Formula; Space group; Case; Method; Remark; Result; lab value
hcp iridium(0001) surface; P63/mmc, #194; film 20.0 angstroms in thickness; DFT (r2SCAN); doubtful: it includes the strain energy of another functional's geometry; specific surface energy 2.4 J/m2; -
InGaAl2N4; P3m1, #156; point defect Y_In, 1 out of 4; DFT (PBE); -; "cell length a 3.256 Å; unit-cell edge length c 10.72 Å; average bond length at the dopant site (4 nearest neighbors) 2.181 Å; relative change in volume per atom 0.834 %"; -
Rb2PtS2; Immm, #71; point defect Au_Pt, doped with 25% gold; DFT (PBE); -; "cell length a 3.735 Å; lattice parameter b 7.413 Å; unit-cell edge length c 10.01 Å; average bond length at the dopant site (4 nearest neighbors) 2.540 Å; relative change in volume per atom 1.752 %"; -
Hf3As2S3; P-62m, #189; point defect V_Hf⁰, vs. pure elements, 24 atoms/cell; DFT (PBE); doubtful: it includes the strain energy of another functional's geometry; energy of formation 4.6 eV; -
In2Ga3AlAs6; Cm; -; DFT (PBEsol); -; "cell length a 15.24 Å; lattice parameter b 4.091 Å; unit-cell edge length c 9.785 Å; mass per unit volume 5.182 g/cc; average nearest-neighbour interatomic distance 2.479 Å; ∠(a, c) of the conventional cell 105.9 °"; -
barium (Ba); Im-3m, #229; -; revPBE; -; K0 20 GPa; bulk modulus 10.3 GPa (bcc, 298 K, annealed)
niobium pentoxide (Nb2O5); Cmcm, #63; -; DFT (PBEsol); -; heat of formation -2.7 eV/atom; Nb2O5 (phase not stated): formation enthalpy -455.2 kcal/mol (298 K, combustion calorimetry)
Al3Ag; Pm-3m; (111) surface, 4.7 Å film; RPBE+D3; doubtful: it includes the strain energy of another functional's geometry; specific surface energy 1.0 J/m2; -
LiTiO2; P4/mmm, #123; point defect F_O (next to 4 Li and 2 Ti), 1 out of 16; DFT (PBEsol); -; density of states N(E) averaged over approximately EF ± 0.4 eV 0.332 states/eV per atom; -
ordered Sr0.5Ca0.5F2; P4/mmm, #123; point defect Y_Ca, 1 out of 4; DFT (PBE); -; "cell length a 4.028 Å; unit-cell edge length c 5.743 Å; average bond length at the dopant site (8 nearest neighbors) 2.356 Å; relative change in volume per atom 1.049 %"; -
NiCu(100) surface; C2/m, #12; film 12.1 angstroms in thickness; DFT (PBEsol); -; "average nearest-neighbour interatomic distance 2.433 Å; slab thickness between the outermost nuclei 10.19 Å; shortest interatomic distance d_min 2.396 Å"; -
Hf2Sn2Te3SSe4; P1, #1; -; DFT (r2SCAN); -; average distance from Te to its 2 nearest neighbors 2.747 Å; -
ordered Hg0.5Zn0.5Te(11-20) surface; R3m, #160; film 9.1 angstroms in thickness; revPBE; doubtful: it includes the strain energy of another functional's geometry; specific surface energy 0.1 J/m2; -
ZnRh2O4; Fd-3m; -; DFT (PBEsol); -; atomic volume 11 Å^3/atom; volume 11.12 Å³/atom (diffraction)
ordered Hf0.5Ti0.5O2(001) surface; P21, #4; film 5.1 angstroms in thickness; SevenNet-l3i5+D3(BJ) (machine-learned potential); -; specific surface energy 2.5 J/m2; -
FeCo2(11-20) surface; P-6m2, #187; film 6.1 angstroms in thickness; DFT-LDA; -; "density of states N(E) averaged over approximately EF ± 0.2 eV 1.107 states/eV per atom; spin polarization near the Fermi level -46.13 %; maximum spin magnetic moment on a single atom 2.758 μB"; -
Sn3PbSe2S2; P4/mmm; -; vdW-DF2; -; heat of formation -0.6 eV/atom; -
15R-ZnS; R3m; (11-20) surface, 7.6 Å film; DFT (PBEsol); -; E_vac − E_CBM 3.5 eV; ZnS (phase not stated): electron affinity 3.9 eV (300 K)
ordered In0.25Ga0.75N; P3m1, #156; -; PW91; -; "computed widest DOS gap near the Fermi level EF 0.731 eV; computed HOMO-LUMO energy gap ΔEHL 0.731 eV"; In0.25Ga0.75N (alloy, P63mc): band gap 2.55 eV (film, 105 nm, 295 K, optical transmission)
cubic calcium fluoride; -; -; DFT (PBEsol); -; cell length a 5.418 Å; a = 5.46 Å (fluorite, 298 K)
Ti2TaWN4; P3m1, #156; point defect C_N (next to 3 Ti and 3 W), 1 out of 16; DFT (PBEsol); -; substitution energy E_sub 1.3 eV; -
wurtzite silicon carbide(10-10) surface; -; 16.1-Å-thick slab passivated with hydrogen; PBE+D3(BJ); -; ionization potential (IP) 4.9 eV; -
YScAl2N4; P1, #1; -; MACE-MPA-0 (machine-learned potential); -; atomic volume 11 Å^3/atom; -
Cd2Hg2SeTe3(11-20) surface; R3m, #160; film 11.6 angstroms in thickness; PBE+D3(BJ); -; E_vac − E_CBM 4.3 eV; -